Computed values

Calculations on TlInSSe (space group R3m) with DFT (PBE) (remark: without LO-TO splitting) yield a highest zone-center phonon frequency of 218 cm-1. Calculations on TiPt2Se6 (space group P-3m1) (+2.4% uniaxial strain along [1-100]) with PBE+D3(BJ) yield a density of states within about 0.2 eV of the Fermi level of 0.289 states/eV per atom, an energy relative to the unstrained cell of 4.236 meV/atom and a uniaxial stress, positive in tension of 2.765 GPa. With DFT (PBEsol), we obtain for ordered Sc₀.₈Al₀.₂N (space group R3̄m, No. 166) (+1.2% uniaxial strain along [0001]) a mean transverse strain of -0.203 %. Experiment gives ScPO4 (I41/amd) a volume of 10.43 Å³/atom (diffraction). With DFT (LDA), we obtain for zircon-type scandium phosphate a volume of 10 Å³/atom. With DFT (r2SCAN), we obtain for B2 thorium monoantimonide a lattice constant a of 3.864 Å, a density of 10.18 g/cm³ and a mean distance to the nearest neighbour of 3.347 Å. As measured, TiO2 (rutile, P42/mnm) at ambient pressure has a smallest direct gap of 3.2 eV. With HSEsol, we obtain for rutile TiO2 (space group P42/mnm) (at 5 GPa) a computed smallest direct gap of 3.244 eV. Calculations on MgZn4S4Se (space group R3m) with DFT (PBEsol) yield a mean electron effective mass of 0.16 m_e. Calculations on ordered Ge₀.₂₅Si₀.₇₅O₂ (space group Cmmm, No. 65) (+1.6% biaxial strain in the (001) plane) with rigid-ion Morse (force field) yield an energy relative to the unstrained cell of 5.516 meV/atom and a mean in-plane stress, positive in tension of 6.111 GPa. With DFT (PBE), we obtain for ordered In₀.₅Sc₀.₅N (space group P3m1, No. 156) (-1% biaxial strain in the (0001) plane) a mean electron effective mass of 0.22 m_e. With vdW-DF-C09, we obtain for LaAg₂Mg (space group Fm3̄m, No. 225) a bulk modulus of 67 GPa. With DFT (PBEsol), we obtain for Sn₃Ge₂Si (space group Imm2, No. 44) a formation energy of 0.0 eV/atom. Calculations on WSiC₂ (space group P6₃mc, No. 186) with PET-OMat-S (machine-learned potential) yield a formation energy of 0.3 eV/atom.